First-principles data

Compound	Space group	Theory	Formation enthalpy [eV atom⁻¹]	expt.
Cu2InAlSeS3	P1, No. 1	DFT (r2SCAN)	-0.77	-
Sc4GaS3 (scandium gallium sulfide)	I4/mmm, No. 139	DFT (r2SCAN)	-1.75	-
Be2SnSiP4	I-4, No. 82	DFT (r2SCAN)	-0.36	-
Y2Ir2In intermetallic	P4/mbm, No. 127	DFT (r2SCAN)	-0.76	-
PbSnO4 (lead tin oxide)	I-4, No. 82	DFT (r2SCAN)	-0.98	-
2H-TaS2	-	rev-vdW-DF2	-1.12	formation enthalpy -354 kJ/mol (powder, Kubaschewski's thermochemical tables)
LaCoPO	P4/nmm, No. 129	DFT (r2SCAN)	-2.09	-
SrV2O5	Pmmn	r2SCAN+U	-2.81	-
K3Sr2SbO6	C2/m, No. 12	DFT (r2SCAN)	-2.17	-
Sc7Pd2Te2 (scandium palladium telluride)	Imm2, No. 44	DFT (r2SCAN)	-0.85	-
YWN3 (yttrium tungsten nitride)	C2/c, No. 15	HSE06+D3	-1.05	-
GeSbTe3	R-3, No. 148	r2SCAN+rVV10	-0.11	-